Calculated properties

Zn3BeAl8O16 [P-4m2] / DFT-r2SCAN / shear modulus G: 117 GPa / Young's modulus E: 296 GPa
HfTaO3N [P21/c] / DFT-HSE06 / magnetic moment: 0.00 μB/atom
NdBCSe [Cmce] / r2SCAN+rVV10 / volume per atom: 15.7 Å^3/atom
Ti4Re3Pd(113) surface [P4/mmm] / DFT-r2SCAN / surface energy per unit area: 2.88 J/m2
Ag2SnSe2S [Cmc21] / DFT-HSE06 / computed minimum vertical gap between the valence and conduction bands: 0.88 eV / bandgap calculated with spin–orbit coupling (SOC): 0.80 eV
BaPtSi [P213] / DFT-r2SCAN / surface energy γ of the lowest-energy face in its most stable termination: 0.74 J/m2 / Φ (lowest-energy face, lowest-energy termination): 2.06 eV
tetragonal TlInTe2 / the study of doping limits (r2SCAN+rVV10, against HSE06's band edges) / p-type doping limit above the VBM: -0.58 eV / depth of the n-type pinning level below the bottom of the conduction band: -0.23 eV
YAl2Si2(01-13) surface [P-3m1] / DFT-r2SCAN / surface energy per unit area: 0.89 J/m2
NaLiCdGeO4 [Pc] / DFT-r2SCAN / shear modulus G: 29 GPa / Young's modulus E: 78 GPa
Cd3Be12PoTe14 [Imm2] / r2SCAN+rVV10 / density: 5.48 g/cm^3 / energy of cohesion: 3.36 eV atom⁻¹
Cs2PrTe2I(01-12) surface [P-3m1], against: GaAs / HSE06, as a correction to r2SCAN+rVV10 (remark: 4f levels left out) / IP (HSE06): 4.74 eV / E_vac − EC (HSE06): 2.51 eV
CsPrF4 [Pnma] / r2SCAN+rVV10 / formation energy per atom: -3.99 eV atom⁻¹
Zr2Te [P4/nmm] / DFT-r2SCAN / volume per atom: 25.4 Å^3/atom
Ni2TiSn [P4/mmm] / DFT-r2SCAN / formation energy per atom: -0.29 eV atom⁻¹ [observed: Ni2TiSn (Fm-3m): formation enthalpy -187 kJ/mol (298 K, direct reaction calorimetry)]
Bi2W3O12(10-12) surface [P63] / r2SCAN+U+rVV10 (remark: may be polar) / surface energy per unit area: 0.82 J/m2
ScGeSe3 [R-3], (0001) surface / r2SCAN+rVV10 / VBM depth below vacuum: 6.38 eV
Fe2Co3Si [P-3m1] / DFT-r2SCAN / volume per atom: 11.2 Å^3/atom
Mg4NiV3P16O48(-111) surface [P-1] / r2SCAN+U / surface energy per unit area: 0.86 J/m2
CaMg3Ni2H8 [P-1] / DFT-r2SCAN / volume per atom: 10.4 Å^3/atom
KGd2H2S2 [R-3m] / DFT-r2SCAN / formation energy per atom: -1.51 eV atom⁻¹
Sr2HfSe4 [Pbam] / r2SCAN+rVV10 / magnetic moment: 0.00 μB/atom
FeMoN2 [P63/mmc] / DFT-r2SCAN / maximum on-site magnetic moment: 3.35 μ_B / Js: 0.00 T / abs(P(EF)): 0.00 % / energy change from FM to the most stable non-FM ordering: -28 meV per magnetic atom
BaTcO3 [Pm-3m] / DFT-r2SCAN / density: 7.17 g/cm^3 / energy relative to the most stable decomposition products: -69 meV per atom / energy of cohesion: 5.76 eV atom⁻¹
CsOs8Si6As2 [P4/mmm] / DFT-r2SCAN / bulk modulus: 107 GPa
PtTa2O7 [C2/c] / DFT-r2SCAN / formation energy per atom: -2.33 eV atom⁻¹
Li3Ca3Pr3Mg17Zn3 [R3m] / DFT-r2SCAN (remark: 4f moments left out; the magnetic order is undecided) / magnetic moment: 0.01 μB/atom
Er3Sb5O12 [I-43m] / DFT-HSE06 (remark: 4f levels left out) / computed energy band gap: 4.22 eV
TiNi6Pt4ZnAl8(1110) surface [P4mm] / DFT-r2SCAN (remark: on the TiNi4Pt2ZnAl4 side of (1 1 10), C next to Ti, H to Pt) / energy of dissociatively adsorbed CH4 with adjacent fragments, using the r²SCAN functional: 0.14 eV
CsCl-type RhIn(110) surface [Pm-3m], sites: 1 / RPA, on RPBE's structures / E_ads(O) from the RPA: 0.97 eV / RPA adsorption energy of OH: 0.06 eV / atomic oxygen adsorption energy minus OH adsorption energy within the random-phase approximation (RPA): 0.90 eV
BaSrAu4O8 [I-4] / the study of doping limits (r2SCAN, against HSE06's band edges) / p-type doping limit above the VBM: -0.97 eV / depth of the n-type pinning level below the bottom of the conduction band: -0.09 eV
LaNiGe(001) surface [P4/nmm], non-spin-polarized / DFT-r2SCAN / surface energy per unit area: 0.44 J/m2
GaAsO3 [P6322] / DFT-r2SCAN / shear modulus G: 24 GPa / Young's modulus E: 60 GPa